Computed values

AlKSe$_2$ (I-42d) | DFT-PBEsol | volume per atom 28.1 Å³/atom
TiMo3 (Cmcm) | LAK | computed energy band gap 0.00 eV
Mg6InSn (P4/mmm) | DFT-PBEsol | bulk modulus B$_0$ 44 GPa
NbW$_3$ (Ama2) | DFT (r2SCAN) (remark: doubtful) | density of states within about 0.2 eV of the Fermi energy 0.672 states/eV per atom
CdSe$_2$Zn (R3m), +1% (0001) biaxial strain | Stillinger-Weber (force field) | strain-induced change in total energy 1.994 meV per atom | mean in-plane stress σ$_∥$ (positive = tensile) 1.268 GPa
delafossite cuprous aluminate (R-3m), +3% (10-10) biaxial strain | PET-OMat-S+D3(BJ) (machine-learned potential) | volume per atom 10.4 Å³/atom; vs measured: unstrained CuAlO2 (R-3m): volume 10.04 Å³/atom (diffraction)
Ba$_4$LuO$_{10}$Y$_3$ (Cm) | hybrid DFT (HSE06) | formation energy -3.19 eV/atom
OsPPd (F-43m) | DFT (r2SCAN) | formation energy -0.23 eV/atom
LaS$_2$Sc (R3m) | DFT-PBEsol | volume per atom 20.8 Å³/atom
AuC$_2$N$_3$ (Cmcm), +1.2% (001) biaxial strain | DFT (LDA) | computed E$_g$ (direct) 2.567 eV
B$_4$TaV (P6/mmm) | OFR2 | volume per atom 8.5 Å³/atom
As$_2$CrHf (P-3m1), +1% (0001) biaxial strain | HSEsol | volume per atom 18.3 Å³/atom
Ga3P2As (C2/m) | HSE12 | computed energy band gap 1.41 eV
Ag2ZnSnS4 (Pc), +1.5% biaxial strain in the (001) plane, other dimensions held | PET-MAD-S 1.6 (machine-learned potential) | lowest zone-centre optic mode frequency (negative when imaginary) 31.43 cm^-1
trigonal BaSi2 (P-3m1) | DFT (r2SCAN) | density of states within about 0.2 eV of the Fermi energy 0.284 states/eV per atom | average band velocity magnitude at E$_F$ 5.648 10⁵ m/s
Hg$_3$Se$_4$Zn (R3m) | hybrid DFT (HSE06) | computed E$_g$ (direct) 0.205 eV
AlCu$_2$InO$_4$ (P2/m) | DFT-PBEsol (remark: doubtful) | ε$_s$ 9.5
NTaZr$_3$ (Pm-3m) | DFT (r2SCAN) | volume per atom 18.1 Å³/atom
Au$_2$CdSiTe$_4$ (I-42m) | PET-MAD-S 1.6 (machine-learned potential) | formation energy -0.15 eV/atom
Au$_2$CuY (P4/mmm) | hybrid DFT (HSE06) (remark: without LO-TO splitting) | highest phonon wavenumber at q = 0 (without LO–TO splitting) 160 cm^-1
Al$_2$GaPdSr$_2$ (P-6m2) | PET-OMat-S (machine-learned potential) | volume per atom 26.3 Å³/atom
Al$_4$Cu$_5$In (P4/mmm) | DFT (r2SCAN) | formation energy -0.11 eV/atom
Al$_2$SSe$_2$ (Imm2) | HLE17 | direction-averaged hole mass m$_h$ (harmonic mean) 1.579 m_e
ditungsten carbide (W$_2$C) (R-3m) | DFT-PBEsol | formation energy -0.05 eV/atom; vs measured: W2C (hexagonal): formation enthalpy -26.4 kJ/mol (298 K)